| crystal | symmetry | case | observed | theory | remark | calculated bandgap energy [eV] |
|---|---|---|---|---|---|---|
| Pd₃Te₂ | - | (010)-oriented film, thickness of about 11 Å, with substitution of the outermost Te by Se | - | HSE03 | - | 0.00 |
| rhombohedral MnFe₂Ni(112̄0) slab | R3̄m | 3.6 Å thick film | - | HISS | - | 0.00 |
| Ca2IrRhSi2 | P21/m | - | - | DFT-r2SCAN | - | 0.00 |
| tetragonal LiAg₃Cl₄(100) slab | I4̄2m | 8.7 Å thick film | - | DFT-HSE06 | - | 3.50 |
| Sr5Ta4O15 | P-3m1 | - | band gap 4.75 eV (powder) | r2SCAN0 | - | 5.52 |
| tetragonal Sc₄Pd₅Ag(110) slab | P4/mmm | 7.0 Å thick film | - | DFT-HSE06 | - | 0.00 |
| SrAl2Te4 | I422 | (100) surface, 12.3 Å film | - | TASK | - | 3.17 |
| monoclinic NbFeS₅ | P2₁/m | nanosheet, 1-layer-thick film | - | DFT-HSE06 | - | 0.00 |
| hexagonal Mo₄GaGeC₂(112̄0) slab | P6̄m2 | 6.2 Å thick film | - | HISS | - | 0.00 |
| orthorhombic ordered Sn₀.₅Ge₀.₅N | Ima2 | - | - | DFT-HSE06 | - | 1.36 |
| MgPd2Sb | Fm-3m | (110) surface, 4.6 Å film | - | DFT-HSE06 | - | 0.00 |
| orthorhombic CrNiP | Pnma | - | - | optPBE-vdW | not the ground state | 0.00 |
| rhombohedral ScZr₃Ru₄ | R3̄m | - | - | r2SCAN+SOC | - | 0.00 |
| TaRu3Ge2 | - | (101) film, about 11 Å thick (on the ordered crystal's own axes), with Ni for the outermost Ru | - | DFT-r2SCAN | - | 0.00 |
| hexagonal Sc₃CuZn₃Si₂(101̄0) slab | P6̄2m | 16.6 Å thick film | - | DFT-HSE06 | - | 0.00 |
| orthorhombic Ta₃TiNb₁₀Pd₂ | Pmmm | - | - | DFT-r2SCAN | - | 0.00 |